Calculated properties

EuVO4 in I41/amd by r²SCAN => lattice constant a 7.247 Å, lattice constant c 6.360 Å; vs measured: a = 7.237, c = 6.367 Å (zircon)
monoclinic LiBO$_2$ in P2$_1$/c by HSEsol => lattice constant a 5.783 Å, lattice constant b 4.328 Å, lattice constant c 6.397 Å, cell angle β 114.85 degrees; vs measured: a = 5.853, b = 4.346 Å (monoclinic, infinite BO2 chains, single crystal, P2_1/c setting, single-crystal XRD, on the paper's own axes)
hcp Re by PBE+D3 => lattice constant a 2.757 Å, lattice constant c 4.455 Å; vs measured: a = 2.761, c = 4.458 Å (hexagonal)
tetragonal Th$_3$Si$_2$ in P4/mbm by RPBE => lattice constant a 7.886 Å, lattice constant c 4.187 Å; vs measured: a = 7.835, c = 4.154 Å (diffraction)